First-principles data

Sc2V2O7 (space group C2/m), spins ferromagnetic by SOGGA → net magnetic moment μ 0.18 μB per atom
K4Li2AlGaP4 (space group I222), at 8 GPa by DFT (PBEsol) → calculated Eg 1.81 eV
rhombohedral perovskite LaGaO3 by SCAN0 → calculated Eg 6.67 eV [observed: LaGaO3 (Pnma): band gap = 4.4 eV]
TaMoPt8 (space group Cmmm) by DFT (PBEsol) → V/N 15.2 Å³/atom
Al3B3P4As2 (space group P3m1) by HISS → effective mass of electrons 0.37 m_0
TiTcNiAl (space group F-43m) by sX-LDA → calculated Eg 0.00 eV
SrAuP (space group P6_3/mmc) by DFT (PBEsol) → GH 43.36 GPa, E_VRH 108.5 GPa, elastic stiffness constant C11 170.4 GPa, elastic stiffness constant C12 63.92 GPa, elastic stiffness constant C13 33.47 GPa, elastic stiffness constant C33 93.33 GPa
KInBiH (space group P3m1) by r²SCAN+rVV10 → effective mass of electrons 0.04 m_0